Calculated properties

## monoclinic zirconium titanate (ZrTiO4) (P2/c, #13)
DFT (PBE) results
volume per atom: 13.1 Å^3/atom

## hexagonal NaNbS2 (P63/mmc, #194)
rVV10 results
volume per atom: 18.2 Å^3/atom
experiment: volume 17.81 Å³/atom (diffraction)

## orthorhombic W3MoSe4Te4 (Pmm2, #25)
PBE+D3(BJ) results
volume per atom: 22.1 Å^3/atom

## CSi3 (P3m1)
Tersoff (force field) results
volume per atom: 14.4 Å^3/atom

## Nb2AgCu3 (P3m1)
optB86b-vdW results
volume per atom: 15.1 Å^3/atom

## trigonal Ba3Hf2ZrO9 (P-3m1, #164)
DFT (PBEsol) results
volume per atom: 14.5 Å^3/atom

## Sr2MnO3Cl (P4/nmm), no spin
DFT-LDA results
volume per atom: 14.2 Å^3/atom
experiment: Sr2MnO3Cl (P4/nmm): volume 15.54 Å³/atom (diffraction)

## 4H-silicon carbide, +1% axial strain in the [11-20] direction
DFT (PBEsol) results
volume per atom: 10.5 Å^3/atom
experiment: unstrained SiC (27-layer polytype, R3m): volume 10.34 Å³/atom (diffraction)

## monoclinic TaVS5 (Pm, #6)
DFT (PBE) results
volume per atom: 27.0 Å^3/atom

## Li2O (Pn-3m)
DFT (PBEsol) results
volume per atom: 12.4 Å^3/atom
experiment: Li2O (Fm-3m): volume 8.26 Å³/atom (diffraction)

## Cd5S4Se (R3m)
DFT (PBE) results
volume per atom: 27.1 Å^3/atom

## SiSn (F-43m)
DFT-LDA results
volume per atom: 26.8 Å^3/atom

## hexagonal ZrTiVN (P-6m2, #187), biaxially strained by -1% in the (0001) plane
vdW-DF2 results
volume per atom: 15.0 Å^3/atom

## orthorhombic Cd2Hg2SeSTe2 (Pmm2, #25), biaxially strained by -0.75% in the (010) plane
PBE+D4 results
volume per atom: 31.0 Å^3/atom

## Mg3CdN2I2 (Cmm2), +0.8% uniaxial strain along [010]
PBE+D3 results
volume per atom: 22.8 Å^3/atom

## trigonal CdHgSSe (P3m1, #156)
optB88-vdW results
volume per atom: 28.7 Å^3/atom